monoclinic ScIn₂AlO₆ (space group C2/m, monoclinic) by HSE06 hybrid DFT → formation energy -2.41 eV/atom
CsNaZnS2 (space group I-4m2) by LDA+U → hole mass (harmonic mean over directions) 0.740 m_e, shear modulus (Hill average) 18.14 GPa, Young's modulus (Hill average) 45.97 GPa, elastic constant C11 64.06 GPa, elastic constant C12 25.62 GPa
YNi2Zn (space group R-3m) by WC → density of states within about 0.2 eV of the Fermi level 0.589 states/eV per atom, mean Fermi velocity 3.936 10⁵ m/s
Fe3Ni3Zn2C2 (space group Fmmm) by r2SCAN meta-GGA → net magnetic moment 0.70 μB/atom
rhombohedral CaPdGaGe (space group R3m, rhombohedral) by r2SCAN meta-GGA → lattice constant a 4.246 Å, lattice constant c 16.09 Å, density 5.727 g/cm³, mean distance to the nearest neighbour 2.660 Å
tetragonal MgAuPd₂ (space group P4/mmm, tetragonal) by r2SCAN meta-GGA → formation energy -0.55 eV/atom
CdHgZn2Te4 (space group Cm), -1% uniaxial strain along [100] by DD-RSH-CAM → calculated band gap 1.42 eV
triclinic BaSrN₂Cl (space group P1̄, triclinic) by r2SCAN-L → volume 21.6 Å³/atom
beta-Sn (space group I4₁/amd, tetragonal), -3.6% uniaxial strain along [100] by r2SCAN meta-GGA → volume 27.4 Å³/atom; vs measured: unstrained Sn (I41/amd): volume = 27.06 Å³/atom (298 K, diffraction)
Ta2AgGa5 (space group P4/mmm) by DFT (PBEsol) → density of states within about 0.2 eV of the Fermi level 0.462 states/eV per atom, shear modulus (Hill average) 66.06 GPa, Young's modulus (Hill average) 170.8 GPa, elastic constant C11 200.6 GPa, elastic constant C12 133.3 GPa, elastic constant C13 87.66 GPa
rhombohedral YLuPdZnO₆ (space group R3, rhombohedral) by DFT-LDA (remark: doubtful: it includes the strain energy of another functional's geometry) → energy of mixing from Y2PdZnO6 and Lu2PdZnO6 in the R-3 structure 0.910 meV/atom
full-Heusler YPd₂Sn, at 7.5 GPa by PBEsol+SOC → density of states within about 0.2 eV of the Fermi level 0.505 states/eV per atom, mean Fermi velocity 4.986 10⁵ m/s
tetragonal CaAl₂Se₄ (space group I422, tetragonal) by DD-r2SCANH → calculated band gap 4.49 eV
monoclinic Mg₂ZnCd₃Se₂Te₄ (space group C2, monoclinic) by r2SCAN meta-GGA → mean distance from Zn to its 4 nearest neighbours 2.654 Å, mean distance from Cd to its 4 nearest neighbours 2.776 Å
monoclinic Y₂ZrC₃ (space group C2/m, monoclinic) by BEEF-vdW → calculated band gap 0.00 eV
cubic Co₂FeSi (space group Fm3̄m, cubic), +2.25% biaxial strain in the (001) plane, other dimensions held by DFT (PBEsol) (remark: without LO-TO splitting) → highest zone-center phonon frequency 303 cm-1